Calculated properties

[DFT (PBEsol)] BiCrF6 (space group R-3), neutral Bi-on-Cr antisite, 32-atom cell: total magnetization of the cell = 9 μ_B, highest spin magnetic moment among all atomic sites = 2.489 μ_B
[hybrid DFT (HSE06)] CLu4O3 (space group Pm-3m): electronic density of states near the Fermi level (within about 0.4 eV) = 0.222 states/eV per atom
[hybrid DFT (HSE06)] NaO4I (space group C2/c), (001) surface, 5.9 Å film: EA = 5.2 eV
[mTASK] RuRh2Pd (space group P4/mmm), (110) surface, 3.8 Å film: electronic density of states near the Fermi level (within about 0.2 eV) = 1.813 states/eV per atom
[DFT (PBEsol)] chalcopyrite CuGaS2 (space group I-42d), Sb substituting for Cu, 1 in 8: theoretical largest energy gap near the Fermi level = 0.542 eV, theoretical gap between the highest occupied and lowest unoccupied levels = 0.542 eV [experimental value: undoped CuGaS2 (chalcopyrite, I-42d): band gap = 2.4 eV]
[vdW-DF3-opt2] cubic perovskite cesium cadmium chloride: theoretical largest energy gap near the Fermi level = 1.606 eV, theoretical gap between the highest occupied and lowest unoccupied levels = 1.606 eV [experimental value: CsCdCl3 (P63/mmc): optical gap = 4.75 eV (optical absorption)]
[DFT (PBEsol)] Pt3Ru4 (space group I4/mmm), (1 1 0) surface, film 9.5 angstroms in thickness: WF = 5.3 eV
[DFT (r2SCAN)] CoNiSi (space group Pnma): electronic density of states near the Fermi level (within about 0.4 eV) = 0.766 states/eV per atom